{"formula": "CuNi4AlSe8", "sg": "F-43m", "xc": "DFT-LDA", "volume [Å³/atom]": 17.8}
{"formula": "FeSi-type RuSi", "sg": "P213", "xc": "HSE06 hybrid DFT", "remark": "doubtful: the step to a band edge, which was taken from another method's bands, may not hold here", "calculated smallest direct gap [eV]": 0.726, "measured": "band gap 0.31 eV (activated resistivity)"}
{"formula": "ordered In0.4Ga0.2Al0.4P", "sg": "Imm2", "xc": "DFT (PBEsol)", "remark": "doubtful", "mean electron mass [m_e]": 0.38}
{"formula": "V3RuCN3", "sg": "P3m1", "xc": "DFT (PBEsol)", "energy of formation [eV/atom]": -0.73}
{"formula": "VNbO4", "sg": "I-4m2", "xc": "SCAN", "density of states within about 0.2 eV of the Fermi level [states/eV per atom]": 0.185, "largest spin moment on one atom [μB]": 1.777}
{"formula": "ZnGa6SiN8", "sg": "P-42m", "case": "+3.6% shear strain between [110] and [001]", "xc": "DFT (PBEsol)", "remark": "doubtful", "hole mass (harmonic mean over directions) [m_e]": 0.493}
{"formula": "Nb (niobium)", "case": "+2% biaxial strain in the (001) plane", "xc": "optB88-vdW", "remark": "doubtful", "energy relative to the unstrained cell [meV/atom]": 8.901}
{"formula": "ordered Hf0.5Zr0.25Ti0.25N", "sg": "Cmmm", "case": "at 2 GPa", "xc": "DFT (PBEsol)", "longest distance from N to its first shell of neighbours [Å]": 2.270, "change in volume [%]": -0.694}
{"formula": "PbZnSe2", "sg": "P-6m2", "xc": "r2SCAN+rVV10", "volume [Å³/atom]": 30.7}
{"formula": "ordered Mg0.75Hg0.25Se0.25Te0.75", "sg": "R3m", "xc": "PBEsol0", "calculated smallest direct gap [eV]": 2.173}
{"formula": "InGaO3", "sg": "Cm", "case": "+1.6% uniaxial strain along [001]", "xc": "r2SCAN meta-GGA", "volume [Å³/atom]": 12.0, "measured": "unstrained InGaO3 (P63/mmc): volume 11.42 Å³/atom (diffraction)"}
{"formula": "Cu3Pb", "sg": "P-6m2", "xc": "MACE-MPA-0 (machine-learned potential)", "volume [Å³/atom]": 18.3}
{"formula": "TaNbSe5", "sg": "Cm", "case": "+3% uniaxial strain along [001], other dimensions held", "xc": "HSE06@PBE", "remark": "doubtful: the step to a band edge, which was taken from another method's bands, may not hold here", "calculated band gap [eV]": 1.09}
{"formula": "Lu8CoIn3", "sg": "P6_3mc", "xc": "DFT (PBE)", "volume [Å³/atom]": 25.5}
{"formula": "Fe2PtPd", "sg": "Pmm2", "xc": "r2SCAN meta-GGA", "density of states within about 0.4 eV of the Fermi level [states/eV per atom]": 0.632, "spin polarisation near the Fermi level [%]": -54.18, "largest spin moment on one atom [μB]": 3.265}
{"formula": "ordered Mg0.25Cd0.5Zn0.25Se", "sg": "I-4", "case": "+2.4% biaxial strain in the (001) plane, other dimensions held", "xc": "DFT (PBE)", "mean distance to the nearest neighbour [Å]": 2.595, "shortest distance from Mg to its first shell of neighbours [Å]": 2.634, "longest distance from Mg to its first shell of neighbours [Å]": 2.634}